Computed values

* ZrSe2, sheet: r²SCAN E_vac − E_CBM 5.11 eV
* KCrF3 [C2/m, monoclinic], (001) plane strained biaxially by -1.6%: PBE largest single-site spin moment (m_max) 3.709 Bohr magnetons, energy difference ΔE with respect to the unstrained lattice 2.595 meV atom⁻¹, average in-plane stress (σxx + σyy)/2 (tensile > 0) -1.504 GPa [measured: unstrained KCrF3 (monoclinic perovskite (I112/m), C2/m): ordered moment 3.34 μB (for Cr, 10 K, neutron powder diffraction)]
* HfWO5 [C2, monoclinic]: r²SCAN (remark: doubtful) orientationally averaged effective hole mass (harmonic average) 3.185 m0
* Sn3GeO8 [Pmmm], -1.5% biaxial strain in the (001) plane: PBEsol maximum distance from Ge to its first-shell neighbors 1.972 angstrom, εzz (z normal to the (001) plane) 0.504 %
* MoP [P-6m2]: LDA volume 14.0 A^3/atom [measured: volume 14.35 Å³/atom (diffraction)]
* YPbSbI2 [P-6m2]: optB88-vdW theoretical VBM–CBM gap 0.47 eV
* Ag3Na5O4 [I4/mmm, tetragonal]: MACE-MPA-0 (machine-learned potential) (remark: without LO-TO splitting) highest Γ-point phonon frequency 521 1/cm
* Ga8P3NAs4 [R3m, rhombohedral], (0001) plane strained biaxially by +0.75%: PBE theoretical VBM–CBM gap 0.00 eV
* LiZnP [F-43m, cubic], +2.25% [110] uniaxial strain: PBEsol orientationally averaged effective hole mass (harmonic average) 0.221 m0, energy difference ΔE with respect to the unstrained lattice 2.977 meV atom⁻¹, σ (uniaxial, tension positive) 2.845 GPa
* Si2GeN4 [P21/m, monoclinic]: PBEsol lowest zone-center optical phonon frequency (negative if imaginary) 134.8 1/cm
* CdCuO2 [P3m1, trigonal]: r²SCAN volume 13.6 A^3/atom
* Mg3HgZn2O6 [P3m1, trigonal]: MACE-MPA-0 (machine-learned potential) (remark: without LO-TO splitting) highest Γ-point phonon frequency 555 1/cm
* Hf2WMo3N6 [P3m1, trigonal], -1.6% [0001] uniaxial strain: r²SCAN unit cell dimension a 2.941 angstrom, unit-cell parameter c 16.90 angstrom, mass density 11.97 g/cm³, mean nearest-neighbor separation 2.197 angstrom, distance from tungsten to the closest atom in its first coordination shell 2.180 angstrom, maximum distance from W to its first-shell neighbors 2.205 angstrom
* SnGe3Te4 [R-3m, rhombohedral], (10-10) plane strained biaxially by +1.6%: PET-OMat-S (machine-learned potential) volume 29.0 A^3/atom
* matlockite-type BiOBr, +1.5% [100] uniaxial strain: r²SCAN+D4 (remark: doubtful) orientationally averaged effective hole mass (harmonic average) 1.068 m0
* CdSnS2 [P4mm], at 2 GPa: rev-vdW-DF2 unit cell dimension a 4.960 angstrom, unit-cell parameter c 3.646 angstrom, mass density 5.467 g/cm³, mean nearest-neighbor separation 2.645 angstrom, distance from cadmium to the closest atom in its first coordination shell 2.597 angstrom, maximum distance from Cd to its first-shell neighbors 2.597 angstrom
* Ca2SeSO6 [Pmn21, orthorhombic], (001) plane strained biaxially by +3.6%: PBE unit cell dimension a 8.754 angstrom, b-axis lattice constant 6.894 angstrom, unit-cell parameter c 4.993 angstrom, mass density 3.165 g/cm³, mean nearest-neighbor separation 1.788 angstrom, distance from selenium to the closest atom in its first coordination shell 1.719 angstrom
* K2PdC2 [P-3m1]: LDA (remark: without LO-TO splitting) highest Γ-point phonon frequency 1864 1/cm [measured: highest zone-centre phonon 1850 cm⁻¹ (powder, Raman)]
* ScAlN2 [P4/mmm, tetragonal], (110) plane strained biaxially by -0.8%: r²SCAN lowest zone-center optical phonon frequency (negative if imaginary) 124.2 1/cm
* K6Si2O7 [P21/c, monoclinic]: r²SCAN CBM effective mass 0.49 m0
* K2NiO2 [I4/mmm, tetragonal]: PBEsol C44 12.12 GPa, largest single-site spin moment (m_max) 1.199 Bohr magnetons, Poisson's ratio (Hill) 0.286, polycrystalline longitudinal sound velocity 4.296 km/s, polycrystalline transverse sound velocity 2.353 km/s, elastic Debye temperature θD 290.7 K
* CePtIn [P-62m, hexagonal], (0001) plane strained biaxially by +1%: LDA electronic density of states near the Fermi level (within about 0.2 eV) 1.572 states/eV per atom, energy difference ΔE with respect to the unstrained lattice 1.509 meV atom⁻¹, average in-plane stress (σxx + σyy)/2 (tensile > 0) 0.936 GPa
* fcc Au: r²SCAN incompressibility 155 GPa [measured: bulk modulus 166 GPa (fcc)]
* KPCO [R3m, rhombohedral]: PBEsol (remark: doubtful) unit-cell parameter c 15.96 angstrom